r2SCAN+U gives Sr2(VO)3(SeO3)5 (space group Pnma) a spin moment of vanadium of 0.72 μ_B.
HSEsol gives mullite-type Bi<sub>2</sub>Ga<sub>4</sub>O<sub>9</sub> a volume per atom of 12.7 Å3/atom. In the lab, it shows a volume of 12.65 Å³/atom (293 K, diffraction).
PBEsol with its own U and V predicts that ilmenite FeTiO3 (space group R-3) (on the r2SCAN+U structure) has a spin moment of iron of 3.41 μ_B. As measured, FeTiO3 (R-3) has an ordered moment of 4 μB (for Fe, approximate, neutron diffraction).
r²SCAN predicts that K3B6O10Cl (space group R3m) has a formation energy per atom of -2.56 eV/atom.
vdW-DF3-opt2 predicts that A15 trivanadium silicide has a spin moment of vanadium of 0.00 μ_B.
optB88-vdW predicts that gamma-lithium aluminium oxide has a formation energy per atom of -3.01 eV/atom. Experiment gives it a formation enthalpy of -1190 kJ/mol (298 K, Kubaschewski's thermochemical tables).
r2SCAN+U gives Mn<sub>2</sub>Al<sub>3</sub>Si<sub>3</sub>O<sub>11</sub>(OH)<sub>3</sub> (space group No. 11) a spin moment of manganese of 4.28 μ_B.
optB86b-vdW predicts that tetragonal potassium hyperoxide has a formation energy per atom of -1.03 eV/atom. Experiment gives KO2 (I4/mmm) a formation enthalpy of -284.5 kJ/mol (tetragonal, 298 K).
optB86b-vdW predicts that gray As (space group R-3m) has an a-axis lattice constant of 3.799 Å and a lattice constant c of 10.489 Å. In experiments on it, a = 3.76, c = 10.55 Å (α (A7), hexagonal axes).
r2SCAN+D3 gives BaMgF4 (space group Cmc21) (remark: of the electrons alone, at long wavelengths) a refractive index (RI) of 1.50 and a refractive index anisotropy (Δn) of 0.0271. In experiments on BaMgF4 (Cmc21), the refractive index is 1.458 (at 1064 nm, along c).
HSE06, corrected for spin-orbit coupling gives mullite-type BiMn<sub>2</sub>O<sub>5</sub> a calculated energy gap of 2.86 eV. As measured, it has a band gap of 1.2 eV (approximate value).
revPBE gives Magnéli phase W<sub>10</sub>O<sub>29</sub> a volume per atom of 14.4 Å3/atom. In the lab, it shows a volume of 13.67 Å³/atom (diffraction).
PBE gives Pb (space group Fm-3m) an a-axis lattice constant of 5.041 Å. Measurements on it find a = 4.95 Å (fcc (A1), 293 K, 99.99% purity, X-ray diffraction).
r²SCAN predicts that ZrAu<sub>2</sub> (space group No. 139) has a cohesive energy E<sub>coh</sub> of 4.79 eV/atom.
r2SCAN+D3 predicts that β-selenium(IV) chloride has an a-axis lattice constant of 16.358 Å, a b-axis lattice constant of 9.985 Å, a lattice constant c of 14.713 Å and a crystallographic angle β of 116.78 degrees.
vdW-DF3-opt2 gives rock-salt lithium iodide a volume per atom of 26.1 Å3/atom. As measured, LiI (Fm-3m) has a volume of 27.00 Å³/atom (diffraction).
r2SCAN+D4 gives corundum-type dititanium trioxide (space group No. 167) a formation energy per atom of -3.22 eV/atom. Measurements on Ti2O3 (R-3c) find a formation enthalpy of -1520 kJ/mol (α, 298 K).
PBE+D3 predicts that γ-copper monoiodide (space group No. 216) has a ν<sub>TO</sub>(Γ) of 143 cm^-1. Experimentally, it has a zone-centre TO phonon of 128 cm⁻¹ (zinc blende, 190 K, Raman).
HSE06 predicts that half-Heusler titanium cobalt antimonide has a bulk elastic modulus of 164 GPa.
vdW-DF2 gives PrFe4P12 (space group Im-3) (remark: 4f moments left out) a magnetic moment of 0.00 μB per atom.
HSE06 predicts that BaMnF4 (space group Cmc21) has an a-axis lattice constant of 4.227 Å, a b-axis lattice constant of 15.313 Å and a lattice constant c of 6.010 Å. In experiments on it, a = 4.237, b = 15.17, c = 6.021 Å (296 K, diffraction, on the paper's own axes).
PBE predicts that hambergite (Be<sub>2</sub>(BO<sub>3</sub>)(OH)) has an a-axis lattice constant of 4.459 Å, a b-axis lattice constant of 9.946 Å and a lattice constant c of 12.282 Å. As measured, it has a = 4.43, b = 9.776, c = 12.194 Å (diffraction, on the paper's own axes).
G0W0 from PBE gives KInS<sub>2</sub> (space group No. 15) (geometry from r2SCAN plus rVV10 nonlocal correlation) a calculated energy gap of 3.62 eV.
PBE+D3 gives BaNiF4 (space group Cmc21) a formation energy per atom of -2.83 eV/atom.